Simulation summary

At the HSE06 level, AlBN₂ [No. 33] shows a calculated smallest direct band-gap energy E_g,dir of 6.55 eV. At the HSE06 level, K₂S₂O₇ [No. 5] shows a calculated smallest direct band-gap energy E_g,dir of 7.15 eV, a crystallographic density D_x of 2.23 g/cm3 and an energy relative to the most stable decomposition products of 14 meV atom⁻¹. When K2S2O7 (monoclinic, C2/c) is measured, the density is 2.512 g/cm³. According to HSE06, TlPaOS₂ [No. 129] has a calculated smallest direct band-gap energy E_g,dir of 0.24 eV. At the HSEsol level, NaSnN [P63mc] shows a calculated smallest direct band-gap energy E_g,dir of 2.31 eV, a crystallographic density D_x of 5.08 g/cm3 and an energy relative to the most stable decomposition products of 34 meV atom⁻¹. At the r²SCANh level, Hg₄SiS₆ [No. 9] shows a calculated smallest direct band-gap energy E_g,dir of 1.29 eV, a calculated SOC-corrected band gap of 1.26 eV, a crystallographic density D_x of 6.50 g/cm3 and an energy relative to the most stable decomposition products of 11 meV atom⁻¹. In experiments on it, the density is 6.67 g/cm³ (monoclinic). According to HSEsol, CuPS [No. 9] has a calculated smallest direct band-gap energy E_g,dir of 2.04 eV and a crystallographic density D_x of 4.15 g/cm3. At the HSEsol level, vacancy-ordered double perovskite Cs₂HfCl₆ shows a calculated smallest direct band-gap energy E_g,dir of 5.55 eV, a crystallographic density D_x of 3.88 g/cm3 and an energy relative to the most stable decomposition products of -68 meV atom⁻¹. Experiment gives it an optical gap of 5.6 eV (powder, photoluminescence excitation maximum of the intrinsic 375 nm emission) and a density of 3.9 g/cm³ (single crystal). At the HSE06 level, Rb₂Ba₂(O₂)₃ [No. 199] shows a calculated smallest direct band-gap energy E_g,dir of 4.67 eV. At the HSE06 level, Ca₂H(BH₄)₃ [No. 6] shows a calculated smallest direct band-gap energy E_g,dir of 5.40 eV. At the PBE level, HfBr₄ [No. 13] (no spin) shows a calculated smallest direct band-gap energy E_g,dir of 3.39 eV. At the HSE06 level, ordered Ba₀.₂₅Ca₀.₇₅Se [No. 221] shows a calculated smallest direct band-gap energy E_g,dir of 2.86 eV. According to HSE06, Sr₅SnBr₆ [No. 12] has a calculated smallest direct band-gap energy E_g,dir of 0.67 eV. At the r²SCAN0 level, BeThF₆ [No. 225] shows a calculated smallest direct band-gap energy E_g,dir of 10.30 eV, a crystallographic density D_x of 4.72 g/cm3 and an energy relative to the most stable decomposition products of 231 meV atom⁻¹. According to HSE06, IrCu3H6 [P6322] has a calculated smallest direct band-gap energy E_g,dir of 2.85 eV. According to HSE06, Pb₂MgF₆ [No. 139] has a calculated smallest direct band-gap energy E_g,dir of 6.23 eV, a crystallographic density D_x of 7.42 g/cm3 and an energy relative to the most stable decomposition products of 29 meV atom⁻¹. According to HSE06, HfTiN₂Cl₂ [No. 11] has a calculated smallest direct band-gap energy E_g,dir of 2.20 eV.